a molybdenum diphosphide (010) [Cmc21]/tantalum nitride (100) [Fm-3m] junction was studied in r²SCAN+rVV10, where its work of separation W_sep equals 1.79 J m-2, its shortest distance across the interface equals 2.55 Å and its ΔΦ (MoP2 relative to TaN) equals 1.82 eV. the zinc telluride/cadmium sulfide interface on InP(110) was studied in HSE06 with spin–orbit coupling, where its electron barrier from ZnTe into CdS equals -1.46 eV, its hole barrier from ZnTe into CdS equals 1.57 eV, its calculated energy gap of ZnTe equals 1.97 eV and its calculated energy gap of CdS equals 2.09 eV. Fm-3m RbI(100) on P42/nmc HfO2(100), fit 2 was studied in r²SCAN+rVV10, where its work of separation W_sep equals 0.654 J m-2, its shortest distance across the interface equals 2.88 Å and its interface dipole Δ equals -0.373 eV. Within r²SCAN+rVV10 with HSE06 band edges, Pm-3m ZrRh3(110) on Pnma SrZrO3(010) (remark: this method failed a lab check: a barrier's change between two metals on one substrate) is found to have a barrier height Φ_Bn of 1.92 eV and a barrier height Φ_Bp of 3.38 eV. the Si0.625Ge0.28125Sn0.09375/Ge0.53125Si0.46875 interface on Ge0.53125Si0.46875(001) was studied in HSE06 with spin–orbit coupling, where its electron barrier from Si0.625Ge0.28125Sn0.09375 into Ge0.53125Si0.46875 equals 0.0659 eV, its hole barrier from Si0.625Ge0.28125Sn0.09375 into Ge0.53125Si0.46875 equals 0.0466 eV, its calculated energy gap of Si0.625Ge0.28125Sn0.09375 equals 0.852 eV and its calculated energy gap of Ge0.53125Si0.46875 equals 0.964 eV. a CaZn2As2(0001) [P-3m1]/gallium(II) sulfide (0001) [P63/mmc] junction was studied in r²SCAN+rVV10, where its work of separation W_sep equals 0.284 J m-2, its shortest distance across the interface equals 2.99 Å and its interface dipole Δ equals 0.351 eV. Within r²SCAN+rVV10, R-3m Bi2Se3(0001) on P-31m CdAs2O6(10-10) is found to have a work of separation W_sep of 0.269 J m-2, a shortest distance across the interface of 3.18 Å and an interface dipole Δ of -1.13 eV. Within r²SCAN+rVV10 with HSE06 band edges, a Bi2Te2S(0001) [R-3m]/indium nitride (0001)A [P63mc] stack is found to have a hole barrier from Bi2Te2S into InN of 0.942 eV and an electron barrier from InN into Bi2Te2S of 0.491 eV. Within r²SCAN+rVV10 with HSE06 band edges, monolayer phosphorene stacked on monolayer SiH is found to have an electron barrier from SiH into phosphorene of -1.22 eV. Within r²SCAN+rVV10, a copper(111) [Fm-3m]/zinc metasilicate (100) [C2/c] junction is found to have a shortest distance across the interface of 2.11 Å. Within r²SCAN+rVV10, a SrSn(001) [Cmcm]/rubidium azide (100) [I4/mcm] junction is found to have a shortest distance across the interface of 2.58 Å and an interface dipole Δ of 0.904 eV. a titanium monosilicide (001) [Pnma]/LaOS(111) [Cmce] junction was studied in r²SCAN+rVV10, where its shortest distance across the interface equals 1.78 Å and its interface dipole Δ equals 1.00 eV. Al0.6875Ga0.3125As/GaAs on GaAs(001) was studied in HSE06 with spin–orbit coupling, where its electron barrier from Al0.6875Ga0.3125As into GaAs equals -0.252 eV, its hole barrier from Al0.6875Ga0.3125As into GaAs equals -0.398 eV, its calculated energy gap of Al0.6875Ga0.3125As equals 1.95 eV and its calculated energy gap of GaAs equals 1.30 eV. In the lab, BaZr(BO3)2 (R3c) shows a volume of 13.07 Å³/atom (diffraction). BaZr(BO3)2 in R-3c was studied in DFT-r2SCAN, where its average volume per atom equals 13.2 Å³ per atom. a silicon disulfide (110) [Ibam]/aluminum niobate (001) [C2/m] stack was studied in r²SCAN+rVV10 with HSE06 band edges, where its hole barrier from SiS2 into AlNbO4 equals 1.28 eV and its electron barrier from AlNbO4 into SiS2 equals 0.0420 eV. an yttrium monoselenide (100) [Fm-3m]/Al5C3N(0001) [P63/mmc] junction was studied in r²SCAN+rVV10, where its shortest distance across the interface equals 2.83 Å and its interface dipole Δ equals 0.137 eV.